Relaxed structures from a DFT study of 2H-MoS2 (P63/mmc) with O on 6.25% of the S sites (2.3×10²¹ cm⁻³); bulk layered crystal, periodic array of neutral dopants, at the undoped r2SCAN+rVV10 lattice

They can include metastable forms, forms that only their symmetry keeps from distorting, and reference structures, such as a clean host or a free molecule. Many lattices were held, and may come from another functional.

A doped cell (Mo8S15O), relaxed in r2SCAN+rVV10 on the undoped crystal's lattice:
{"group": "P3m1", "cell": {"a": 6.346, "c": 12.436}, "sites": [["Mo", "1a", 0, 0, 0.2513], ["Mo", "1b", "1/3", "2/3", 0.7489], ["Mo", "3d", 0.0109, 0.5054, 0.2503], ["Mo", "3d", 0.3334, 0.1667, 0.7484], ["O", "1b", "1/3", "2/3", 0.3379], ["S", "1a", 0, 0, 0.6232], ["S", "1a", 0, 0, 0.8738], ["S", "1b", "1/3", "2/3", 0.1186], ["S", "3d", 0.0008, 0.5004, 0.6232], ["S", "3d", 0.3336, 0.1668, 0.3763], ["S", "3d", 0.3376, 0.1688, 0.1272], ["S", "3d", 0.5002, 0.0005, 0.8738]]}
